F6K2LaNa (P4/mbm)
functional: DFT-r2SCAN
energy relative to the I4/m order: 35.48 meV/atom

Ba2EuSb2 (P-3m1)
functional: PET-OMat-S (machine-learned potential)
volume: 42.6 Å³/atom

Bi2O2Se (I4/mmm)
functional: LAK
hole mass (harmonic mean over directions): 0.563 m_e
experiment: hole mass = 0.3 m_e (single crystal, transverse, ARPES)

Ag2Pt6Zn (Fmmm), under biaxial strain of +2.4% in the (001) plane
functional: HISS
calculated band gap: 0.00 eV

BaF6NaV (P312), under biaxial strain of +0.5% in the (0001) plane
functional: DFT-PBEsol
volume: 16.4 Å³/atom

INaO2Sr2 (R-3m)
functional: GW (G0W0 from r2SCAN)
calculated band gap: 3.40 eV

BrOY (R-3m), using the YOCl cell parameters
functional: PET-OMAD-S+D3(BJ) (machine-learned potential)
elastic constant C44: 40.95 GPa
Poisson's ratio (Hill average): 0.309

Fe5Co2Ni (Cmm2), +1% uniaxial strain along [100]
functional: DFT-PBEsol
lattice constant a: 2.838 Å
lattice constant b: 3.910 Å
lattice constant c: 15.68 Å
density: 8.700 g/cm³
mean distance to the nearest neighbour: 2.410 Å
shortest distance from Fe to its first shell of neighbours: 2.409 Å

FeGa4Ir3 (Im-3m)
functional: BEEF-vdW
density of states within about 0.2 eV of the Fermi level: 0.243 states/eV per atom

BeCu4S5 (R3m), (11-20) plane strained biaxially by +1%, remaining dimensions unchanged
functional: DFT-PBEsol
density of states within about 0.2 eV of the Fermi level: 0.641 states/eV per atom
energy relative to the unstrained cell: 1.959 meV/atom
mean in-plane stress, positive in tension: 2.095 GPa

LuF3 (Pm-3m), +2.4% uniaxial strain along [001]
functional: DFT-PBEsol
lowest optical phonon at the zone centre (negative if imaginary): 97.27 cm⁻¹
mean electronic relative permittivity: 2.021
long-wavelength refractive index (mean over directions): 1.422
birefringence (extraordinary less ordinary index): 0.003
experiment: unstrained LuF3 (Pnma): electronic permittivity = 2.367 (along b, 295 K, polarized infrared reflectance), refractive index = 1.525 (at 589 nm)

MgSnN2 (Cm)
functional: SevenNet-l3i5+D3(BJ) (machine-learned potential)
volume: 14.0 Å³/atom

C3Si (Pmma), under biaxial strain of +1.5% in the (001) plane
functional: r2SCAN-L
calculated band gap: 1.00 eV

NbV5 (P-3m1), +2% uniaxial strain along [0001]
functional: DFT-r2SCAN
mean transverse strain: -0.818 %

cubic antiperovskite Ba3OSn, under biaxial strain of +2.4% in the (110) plane
functional: DFT-r2SCAN
energy relative to the unstrained cell: 9.376 meV/atom
mean in-plane stress, positive in tension: 1.899 GPa

Cd6Cu (R-3)
functional: DFT-r2SCAN
density of states within about 0.2 eV of the Fermi level: 0.261 states/eV per atom